Calculated properties

[MACE-MPA-0 (machine-learned potential)] epsilon-Ti2N: volume per atom = 12.3 Å³ per atom [lab value: volume 12.37 Å³/atom (diffraction)]